Computed values

We ran rMS-RPBEl on Al$_{6}$AsSb$_{5}$ (#25) and found that its cell volume per atom is 29.0 Å³ per atom. When CdSnGeO$_{2}$Br$_{2}$ (#8) is calculated with r2SCAN+rVV10, the cell volume per atom is 21.6 Å³ per atom. When CuAuSn (#131) is calculated with HISS+SOC, the cell volume per atom is 19.1 Å³ per atom. We ran HSE06 on AgGa5S4Se4 (P-42m) and found that its cell volume per atom is 23.8 Å³ per atom. We ran PET-OMat-S+D3(BJ) (machine-learned potential) on ordered AlSe$_{0.5}$S$_{0.5}$ (#8) and found that its cell volume per atom is 23.4 Å³ per atom. When L12 VPt$_{3}$ is calculated with HSE06, the cell volume per atom is 14.9 Å³ per atom. Measurements on VPt3 (Pm-3m) find a volume of 14.59 Å³/atom (diffraction). When Sc$_{2}$InO (#166) is calculated with PBEsol, the cell volume per atom is 16.3 Å³ per atom. We ran vdW-DF3-opt1 on LaAuIn$_{5}$ (#123) and found that its cell volume per atom is 25.1 Å³ per atom. We ran r²SCAN on orthorhombic SrCuO$_{2}$ and found that its cell volume per atom is 14.2 Å³ per atom. We ran HSE06 on CdZn$_{4}$S$_{3}$Te$_{2}$ (#44) and found that its cell volume per atom is 24.4 Å³ per atom. We ran MACE-MPA-0 (machine-learned potential) on Pt$_{3}$Au$_{2}$ (#166) and found that its cell volume per atom is 16.5 Å³ per atom. We ran r²SCAN on HgInPTe (R3m) (+1.5% biaxial strain in the (10-10) plane) and found that its cell volume per atom is 30.6 Å³ per atom. When CrAl$_{4}$ (#229) is calculated with GAM, the cell volume per atom is 17.7 Å³ per atom. When ScAsO4 (Cmmm) is calculated with r²SCAN, the cell volume per atom is 10.6 Å³ per atom. We ran PBEsol+D3 on cadmoselite (CdSe) (at p = 6 GPa) and found that its cell volume per atom is 25.4 Å³ per atom. As measured, CdSe (P63mc) at ambient pressure has a volume of 28.05 Å³/atom (diffraction). When BaPt$_{2}$Sn$_{2}$ (#139) is calculated with HSE06, the cell volume per atom is 25.4 Å³ per atom.